Crystal  Symmetry  System  Functional  Result  experiment
BaHoCo2O5  P4/mmm  -  r2SCAN meta-GGA  E_f -2.34 eV/atom  -
LaYAg2  #225  -  r2SCAN meta-GGA  calculated density 7.10 g/cc; energy above the lowest-energy combination of other phases 24 meV/atom; cohesive energy E_c 3.72 eV/atom; density of states at the Fermi level 0.64 per eV per atom  -
Sc2ZrIn  #123  compare: mixture  LDA against the same mixture  energy above the competing phase assemblage in the local-density approximation 21 meV/atom  -
ScO(OH)·H2O  #4  element: O  r2SCAN meta-GGA  mean screening shift of the O 1s core level 2.69 eV  -
BiB3SeS5  #14  -  r2SCAN+rVV10  magnetization M 0.00 μ_B/atom  -
Ti4MoSb  #156  -  r2SCAN meta-GGA  magnetization M 0.00 μ_B/atom  -
monoclinic InSe  -  -  r2SCAN+rVV10  magnetization M 0.00 μ_B/atom  -
BiBr  #194  -  r2SCAN+rVV10  volume per atom 52.8 A^3/atom  BiBr (C2/m): volume 33.90 Å³/atom (diffraction)
CdZnSe2  P3m1  -  r2SCAN+rVV10  volume per atom 25.3 A^3/atom  -
alpha-ZnCl2  -  -  GW (G₀W₀@r2SCAN)  calculated E_g 7.05 eV  -
NaHfF5  Cmcm  -  r2SCAN meta-GGA  E_f -3.81 eV/atom  -
Na2AuBi  Cmcm  -  r2SCAN, fully quasi-harmonic  α_V/3 at room temperature (r2SCAN, full QHA) 43.5 ppm/K  -